Calculated properties

ordered Cd0.5Zn0.5O [Cmc21, #36] by HSE12 => calculated band gap 1.8 eV
SSb2Se2 [Cm, #8] by r2SCAN+D3(BJ) => calculated band gap 0.5 eV; vs measured: SSb2Se2 (alloy, Pnma): band gap 1.25 eV (nanostructure, optical absorption)
NiCu [R-3m] by EV93 => calculated band gap 0.0 eV
Mo3CrC4 [Imm2], (100) surface, 7.1 Å film by DFT (LDA) => calculated band gap 0.0 eV
CaO5SrW [P1, #1] by hybrid DFT (HSE06) => calculated band gap 4.7 eV
Ta3WMn2 [P4/mmm], (101) surface, 11.7 Å film by DFT (r2SCAN) => calculated band gap 0.0 eV
Mo11V [Immm, #71], (001)-oriented surface, 6.6 Å thick layer by hybrid DFT (HSE06) => calculated band gap 0.0 eV
Ba4OP2 [Cmce, #64], (110)-oriented surface, 9.7 Å thick layer by hybrid DFT (HSE06) => calculated band gap 1.4 eV
CuRh3Sc4 [P4/mmm, #123] by hybrid DFT (HSE06) => calculated band gap 0.0 eV
Ag4Au5In2 [Pbam, #55] by DFT (r2SCAN) => calculated band gap 0.0 eV
GaIr2NiSi2Ti3 [Amm2, #38] by DFT (r2SCAN) => calculated band gap 0.0 eV
Hf2S2Se4Sn [Cm, #8] by HSE06+D3(BJ) => calculated band gap 1.1 eV
stannite Ag2CdGeSe4, (100)-oriented surface, 11.7 Å thick layer by HISS+SOC => calculated band gap 1.8 eV
Ni4P2Ta [P42/mnm, #136], (001)-oriented surface, 3.5 Å thick layer by PBEsol+DMFT => calculated band gap 0.0 eV
SbSc2Se [Pnma, #62], (001)-oriented surface, 13.4 Å thick layer by hybrid DFT (HSE06) => calculated band gap 0.0 eV
SrAuSbTe3 [P21/m], (010) surface, 11.0 Å film by hybrid DFT (HSE06) => calculated band gap 1.3 eV
Ag5In2Sn2 [P-1, #2], (010)-oriented surface, 20.3 Å thick layer by hybrid DFT (HSE06) => calculated band gap 0.0 eV
Pd2AuBi, (110) film, about 9 Å thick, with Ag for the outermost Au by HSE12s => calculated band gap 0.0 eV
Cs2NiBr5 [I4mm] by HISS => calculated band gap 1.1 eV
ordered MoS0.5Te0.5Se [Pm, #6] by r2SCAN-L => calculated band gap 0.0 eV
La2SbSe [R-3m, #166], (11-20)-oriented surface, 8.9 Å thick layer by HSEsol => calculated band gap 0.0 eV
alpha-vanadia [Pmmn, #59] by DFT-PBEsol => calculated band gap 1.9 eV; vs measured: band gap 2.2 eV
CaI3Tl [P21/m, #11], sheet, 1 ML by vdW-DF-cx => calculated band gap 3.3 eV
Na2RbSe4Ta [I-42m, #121] by DFT (r2SCAN) => calculated band gap 2.4 eV